Simulation summary

DFT (PBEsol) gives ScZrP (P4/nmm) a lowest zone-center optical phonon frequency (negative if imaginary) of 137.4 cm⁻¹, a ρab (phonon-limited, 300 K) of 37.74 μΩ-cm, a ρph(300 K) along c of 83.23 μΩ-cm, an electron-phonon coupling strength λ of 0.481 and an electron MFP at 300 K of 3.186 nm.
DFT (r2SCAN) gives SrLaAuS3 (Cmcm) an electron effective mass m* of 0.30 m_0.
DFT (r2SCAN) predicts that Ba₃SrPb₂S₈ (C2) has a low-frequency dielectric constant of 11.7.
DFT (PBEsol) predicts that PtAgCuAl (P4₂/mmc) has a volume of 14.2 Å³ per atom.
DFT-LDA gives kesterite copper nickel tin sulfide a near-Fermi-level density of states (DOS, window half-width ≈ 0.2 eV) of 0.727 states/eV per atom, a spin polarization around the Fermi energy of -23.33 % and a maximum atom-resolved spin moment of 0.548 Bohr magnetons.
DFT (PBEsol) predicts that NiAuSn (I4/mmm) (+1.5% strain applied along the [100] axis) has a near-Fermi-level density of states (DOS, window half-width ≈ 0.2 eV) of 0.667 states/eV per atom, an energy difference ΔE with respect to the unstrained lattice of 1.226 meV/atom and a uniaxial stress (tension positive) of 1.521 GPa.
r2SCAN+rVV10 gives Lu₂BrClI₄ (Pm) an electron effective mass m* of 0.83 m_0.
GAM predicts that Hf₄AuZn (Cmmm) has a near-Fermi-level density of states (DOS, window half-width ≈ 0.2 eV) of 0.563 states/eV per atom.
DFT (r2SCAN) gives PbHg₂TeSSe (P2₁) a mh* (harmonic average over directions) of 1.204 m_0.
MACE-MPA-0 (machine-learned potential) gives LuScAs₂O₈ (I4̄) a ΔHf of -2.45 eV atom⁻¹.
MACE-MPA-0 (machine-learned potential) gives SrCaSc₂N₂O₂ (Pm) a volume of 17.0 Å³ per atom.
DFT-LDA predicts that Ge7Si3 (Imm2) has a volume of 21.1 Å³ per atom.
DFT (PBEsol) predicts that Ba₄SbTe₂Br (I4/mmm) (remark: doubtful) has an electron effective mass m* of 0.34 m_0.
DFT (PBEsol) gives Sc2ZrIn (P4/mmm) (+2% biaxial strain in the (001) plane, other dimensions held) (remark: without LO-TO splitting) a highest phonon wavenumber at q = 0 (without LO–TO splitting) of 201 cm⁻¹.
r2SCAN+D3(BJ) gives Zr₃TiP₂Se₄ (Pm) a near-Fermi-level density of states (DOS, window half-width ≈ 0.4 eV) of 0.347 states/eV per atom, a highest phonon frequency at q = 0 for the cell used in the calculation of 384.6 cm⁻¹ and a mixing enthalpy with respect to R3̄m Ti₂PSe₂ and R3̄m Zr₂PSe₂ of 15.95 meV/atom.
optPBE-vdW gives YAuP (P6̄m2) a theoretical energy gap of 0.00 eV.
r2SCAN+SOC predicts that In3BPSb3 (R3m) (on the lattice of In3BAsSb3) has a theoretical energy gap of 0.00 eV.
hybrid DFT (HSE06) gives YScF₆ (Fm3̄m) a theoretical minimum direct band gap of 9.355 eV.
hybrid DFT (HSE06) predicts that Nb₆Cu₅Rh (C2/m) has a theoretical energy gap of 0.00 eV.
PET-OMAD-S (machine-learned potential) predicts that wurtzite HgTe (P63mc) has a volume of 34.6 Å³ per atom. Experimentally, HgTe (F-43m) has a volume of 34.01 Å³/atom (diffraction).
B1WC predicts that Bi3SbS4Br4 (P1) (-1.2% biaxial strain in the (100) plane) has a theoretical energy gap of 2.24 eV.
EAM (force field) predicts that hcp Al (P63/mmc) (+1.6% uniaxial strain along [0001], other dimensions held) (remark: without LO-TO splitting) has a highest phonon wavenumber at q = 0 (without LO–TO splitting) of 276 cm⁻¹.
hybrid DFT (HSE06) gives Au₂CoSnS₄ (I4̄2m) a ΔHf of 0.00 eV atom⁻¹.
DFT (r2SCAN) predicts that In₂TeSeH₂ (P6̄m2) has a ΔHf of 0.15 eV atom⁻¹.